DFT results

Formula  Symmetry  Case  Method  Remark  Highest zone-center phonon [cm-1]  observed
In8P4As3Sb  P3m1  -  PET-MAD-S 1.6+D3(BJ) (machine-learned potential)  without LO-TO splitting  330  -
ZrHfSe2Te2  P-3m1  -  rVV10  without LO-TO splitting  215  -
hcp Cd  -  at 1.5 GPa  PET-OMat-S (machine-learned potential)  doubtful: it relaxed to a cell whose proportions differ from the given one's by over 8%; without LO-TO splitting  121  -
Al2InY4N7  R3m  -  PET-MAD-S 1.6 (machine-learned potential)  without LO-TO splitting  656  -
Al2In4PSb5  P3m1  +1.5% biaxial strain in the (0001) plane  DFT (PBEsol)  without LO-TO splitting  317  -
Zn2AgHf  Fm-3m  -  DFT-LDA  without LO-TO splitting  206  -
Sr2ScTaO6  I4/m  -  DFT (PBEsol)  without LO-TO splitting  828  -
InSi2  R-3m  -  HSE06 hybrid DFT  without LO-TO splitting  459  -
Pd5ScAs  P4/mmm  -  HSE06 hybrid DFT  without LO-TO splitting  242  -
rhombohedral alite (Ca3SiO5)  -  +1% uniaxial strain along [0001], other dimensions held  DFT (PBEsol)  without LO-TO splitting  935  -
SrBaAsI  R3m  -1.6% biaxial strain in the (11-20) plane  r2SCAN meta-GGA  without LO-TO splitting  152  -
CoRhMo2  Pmmm  +3.6% uniaxial strain along [001], other dimensions held  DFT (PBEsol)  without LO-TO splitting  203  -
cubic CaF2  -  -0.75% uniaxial strain along [111]  r2SCAN meta-GGA  without LO-TO splitting  334  unstrained CaF2 (fluorite, Fm-3m): highest zone-centre phonon 323 cm⁻¹ (single crystal, 300 K, Raman spectroscopy)
CsFr2H3  I4/mmm  -  DFT (PBEsol)  without LO-TO splitting  591  -
HfSc2S4  Cmmm  -  vdW-DF2  without LO-TO splitting  313  -
Pd2PtMg  P4/mmm  -2% biaxial strain in the (001) plane  DFT (PBEsol)  without LO-TO splitting  287  -
Sn2Cu  Fm-3m  -  vdW-DF-cx  without LO-TO splitting  133  -
Ti2Rh  I4/mmm  -3% uniaxial strain along [001]  PET-MAD-S 1.6 (machine-learned potential)  without LO-TO splitting  343  -
Ru2HfGe  Fm-3m  -  r2SCAN meta-GGA  without LO-TO splitting  235  -
AlIn5P4Sb2  P3m1  +1.5% uniaxial strain along [1-100], other dimensions held  r2SCAN meta-GGA  without LO-TO splitting  424  -
Ca2K3F7  I4/mmm  -  PET-MAD-S 1.6 (machine-learned potential)  without LO-TO splitting  458  -
MnSi  Pm-3m  -  r2SCAN meta-GGA  without LO-TO splitting  372  MnSi (P213): highest zone-centre phonon 452 cm⁻¹ (single crystal, 17 K, Raman scattering)
AlGa2InSb4  P-42m  -  PET-MAD-S 1.6 (machine-learned potential)  without LO-TO splitting  302  -
Mg2STe  P3m1  +0.75% biaxial strain in the (0001) plane  CAM-B3LYP  without LO-TO splitting  344  -